Compound, Symmetry, System, Method, Result, measured
SrLaZn2Si2, P-3m1, -, SG4, mean density of states in a window of roughly ±0.2 eV centred on E_F 0.433 states/eV per atom, -
GaAl2B2As5, R3m, -, PBEsol, median optical transition energy 4.324 eV, -
Ir3 Si2, "P3̄m1, #164", "+2% biaxial strain in the (0001) plane, other dimensions held", r2SCAN, mean nearest-neighbour (NN) spacing 2.455 Å; minimum distance from Si to its nearest neighbors 2.425 Å; distance from silicon to the furthest atom in its first coordination sphere 2.726 Å, -
Co1 Ge1 Mn1 Rh1, "F4̄3m, #216", +2% uniaxial strain along [111], HSE06, magnetic moment 1.30 μB/atom, "Co1 Ge1 Mn1 Rh1 (LiMgPdSn-type (Y-type) cubic Heusler, F-43m): saturation moment per atom = 1.225 μB (5 K, vibrating sample magnetometry up to 50 kOe)"
PdNi2Si2, I4/mmm, at 4 GPa, SevenNet-l3i5 (machine-learned potential), mean atomic volume 12.7 Å3/atom, -
Ag2 Rb1 Te2 Tl1, "Pmma, #51", P2/m order with 50% unlike pairs, HSE06, D_calc 6.346 g/cm3; mean nearest-neighbour (NN) spacing 3.076 Å, -
Br2 Cl4 Se1 Tl2, "I4/mmm, #139", +3% biaxial strain in the (001) plane, HSE06, out-of-plane strain normal to (001) -2.736 %, -
Fe1 Ni6 Rh1, "Fmmm, #69", -, PBEsol, magnetic moment 0.91 μB/atom, -
Ba3 Nb2 O9 Ti1, "P3̄m1, #164", -, r2SCAN, mean density of states in a window of roughly ±0.4 eV centred on E_F 0.239 states/eV per atom; Voigt–Reuss–Hill shear modulus 104.9 GPa; polycrystalline Young's modulus (Hill) 263.4 GPa; elastic constant C11 317.6 GPa; elastic constant C12 108.8 GPa; elastic constant C13 112.2 GPa, -
Cr1 Mo2 N4 Ti1, "P3̄m1, #164", -, PBEsol, lowest q = 0 optical phonon frequency ν_opt (minus sign if imaginary) 141.9 cm⁻¹, -
Ca2 O6 Rh1 Zn1, "C2/m, #12", at 10 GPa, WC, magnetic moment 0.24 μB/atom, -
Ba2 Ge3 H3 In3 Sr1, "R3, #146", -, HSE06, absorption edge at α = 10 μm⁻¹ 1.658 eV; optical reflectivity at a wavelength of 589 nm 40.62 %; index of refraction at 589 nm 4.313; optical constant k at λ = 589 nm 0.909; index of refraction at 193 nm 0.859; optical constant k at λ = 193 nm 1.943, -